Computed values

- HfTi₂Fe₃Rh₃Ga₃ (space group #44): LDA density of states N(E) averaged over approximately E_F ± 0.4 eV 0.325 states/eV per atom
- TaRu (space group C2/c): r2SCAN cell volume per atom 16 Å^3/atom [observed: TaRu (P4/mmm): volume = 15.37 Å³/atom (diffraction)]
- RbAmCO₅ (space group #194), Zr on the Am site, 16.7% Zr: PBEsol (remark: doubtful) density of states N(E) averaged over approximately E_F ± 0.4 eV 0.392 states/eV per atom, spin polarization near the Fermi level 91.07 %
- MnCo₅ (space group #123), (101)-oriented surface, 4.7 Å film: LDA work function 4.7 eV
- Ca₂IrZn₆ (space group #164), (0001)-oriented surface, 11.9 Å film: PBEsol work function 4.1 eV
- Cs₂Cd₂SPo₂ (space group #12): HSE06 calculated min. direct gap 1.712 eV
- Hf₆GeAs₂ (space group #189): PET-OMat-S (machine-learned potential) cell volume per atom 19 Å^3/atom
- NaGaTe₂ (space group #122), Bi on the Te site, 1 in 16: r2SCAN total magnetic moment per cell 0.998 Bohr magnetons, maximum local spin moment 0.379 Bohr magnetons
- Sr2Pb4I11Br (space group Pm): rVV10 cell volume per atom 43 Å^3/atom
- Y₃Pt₂Ag₃ (space group #189): SevenNet-0 (machine-learned potential) cell volume per atom 22 Å^3/atom
- ordered Cd₀.₆Hg₀.₄S₀.₈Te₀.₂ (space group #44): r2SCAN+D3(BJ) electron band mass 0.06 m0
- MgPd₃O₆ (space group #65), Cu on the Pd site (6-fold site), 1 in 12: PBEsol (remark: doubtful: the moment doesn't fit the electron count, so bands are partly filled on this k-mesh) calculated E_gap (HOMO-LUMO) 0.000 eV
- MoP2 (space group Cmc21), Au substituting for Mo, 1 in 12: PBEsol density of states N(E) averaged over approximately E_F ± 0.4 eV 0.233 states/eV per atom
- HfSeTe (space group #11), two-dimensional crystal, 2 layers: HSEsol (remark: doubtful: this k-mesh is coarse for a metal) electron affinity (EA) 4.9 eV
- Sc₅SbSe₄ (space group #71), (010)-oriented surface, 9.7 Å film: PBEsol surface energy γ 1.0 J/m2
- Zr₃Ti₂Ir₃ (space group #193): PBEsol formation energy -0.8 eV atom⁻¹
- Ag₃SF₂ (space group #12), Se on the S site, 1 in 5: PBEsol substitution energy E_sub 0.1 eV
- Co₂CuAl₂ (space group #69): BEEF-vdW calculated E_gap 0.0 eV
- Cs₂SnHgBr₆ (space group #148): PBEsol formation energy -1.3 eV atom⁻¹
- WCuAl (space group #151): r2SCAN+SOC cell volume per atom 14 Å^3/atom
- TiIrCoSi (space group #216), (110)-oriented surface, 8.3 Å film: HSE06 (remark: not the ground state) calculated E_gap 0.0 eV
- LuFe₄Ge₂ (space group #136), (100)-oriented surface, 3.5 Å film: HSE06 density of states N(E) averaged over approximately E_F ± 0.2 eV 0.366 states/eV per atom, spin polarization near the Fermi level -13.49 %, maximum local spin moment 3.027 Bohr magnetons
- Y₃ZrRh₄ (space group #123), neutral vacant Rh site (8-fold site), 32-atom cell, from the pure elements: PET-OMat-S (machine-learned potential) energy of formation 1.7 eV
- MoOCl₄ (space group #79): r2SCAN+D3(BJ) cell length a 8.330 Å, length of lattice vector c 4.035 Å